Calculated properties

tetragonal Ag5Cu3 (No. 123), ε_[110] = -0.75%, uniaxial; PBEsol; cell volume per atom: 14.7 A^3/atom
trigonal Mg2SnTe3 (No. 164); PET-OMat-S (machine-learned potential) (remark: without LO-TO splitting); highest Γ-point phonon frequency: 244 cm-1
cubic CTe2 (No. 205), P = 3 GPa; rVV10; cell volume per atom: 29.4 A^3/atom
Sc2AuZn (P4/mmm); MACE-MPA-0 (machine-learned potential); cell volume per atom: 19.3 A^3/atom
cubic TiIrP (No. 216), P = 2 GPa; HSE06; cell volume per atom: 15.7 A^3/atom
tetragonal CaPdAuAg (No. 119); PET-MAD-S 1.6 (machine-learned potential); cell volume per atom: 18.8 A^3/atom
monoclinic KRbAuBr3I (No. 6); r²SCAN; mean radius of the first coordination shell around the iodine site: 2.714 Å
rhombohedral BN, ε_[11-20] = -1.5%, uniaxial; GFN1-xTB (tight binding); ΔE vs. the undeformed cell: 5.136 meV/atom; uniaxial stress σ (positive in tension): -11.93 GPa
monoclinic Si2TeS3 (No. 8); r²SCAN+D4; cell volume per atom: 28.1 A^3/atom
tetragonal Zr5Ru3 (No. 123), ε_[110] = -1.5%, uniaxial; r²SCAN; lowest optical-branch frequency at the BZ center (negative for an imaginary mode): 60.10 cm-1
Gd2MnFe2 (Immm); PBEsol; polycrystalline longitudinal sound velocity: 4.041 km s⁻¹; transverse acoustic velocity v_T in polycrystalline form: 1.901 km s⁻¹; θ_D^el: 247.8 K
NiAs-type TiSe, (11-20) plane strained biaxially by -2%; PBEsol+DMFT; maximum PM-phase persistent d-shell moment: 0.274 μB; maximum instantaneous local moment of a d shell: 1.667 μB; quasiparticle mass enhancement: 1.356
trigonal K4SeSO6 (No. 156); r²SCAN (remark: doubtful: the cell and its end members may not have kept one structure); mixing enthalpy with respect to P-3m1 K2SO3 and P-3m1 K2SeO3: 1.279 meV/atom
orthorhombic TiW (No. 35); r²SCAN; cell volume per atom: 16.2 A^3/atom
monoclinic Ga2O3, (001) plane strained biaxially by +1%; PBEsol (remark: without LO-TO splitting); highest Γ-point phonon frequency: 728 cm-1; vs lab value: unstrained Ga2O3 (monoclinic beta, C2/m): highest zone-centre phonon 766.9 cm⁻¹ (single crystal, 293 K, polarized micro-Raman)
trigonal ZrMoNbN3 (No. 156); revTPSS; calculated electronic band gap: 0.00 eV